Computed values

huntite-type B4Ga3GdO12 was studied in PBE+U, where its maximum atom-resolved spin moment equals 6.840 Bohr magnetons.
quartz (silicon dioxide) [P3121, trigonal] was studied in PBE, where its isotropic shear modulus μ (Hill approximation) equals 42.04 GPa, its aggregate Young's modulus Y (VRH) equals 89.51 GPa, its structural energy difference relative to the P3221 form equals 0.00 meV/atom, its polycrystalline shear wave velocity equals 4.120 km s⁻¹ and its Debye temperature from elastic constants equals 562.4 K. When it is measured, the shear modulus is 45 GPa (quartz), the Young's modulus is 76 GPa (quartz, single crystal, whisker, tensile along whisker axis), the transverse speed of sound is 4.09 km/s (295 K, Voigt-Reuss-Hill average of measured elastic constants) and the Debye temperature is 572 K (α, calorimetric, from low-temperature specific heat).